Computed values

DFT (PBEsol) predicts that Cs3Cu8Se6 [C2/m] (-0.5% biaxial strain in the (001) plane) has a lattice constant a of 18.69 Å, a lattice constant b of 3.956 Å, a lattice constant c of 10.39 Å, a density of 6.297 g/cm³, a mean distance to the nearest neighbour of 2.585 Å and a shortest distance from Cu to its first shell of neighbours of 2.357 Å. In experiments on Cs3Cu8Se6 (C2/m), a = 19.076, b = 4.078, c = 10.449 Å (diffraction, on the paper's own axes).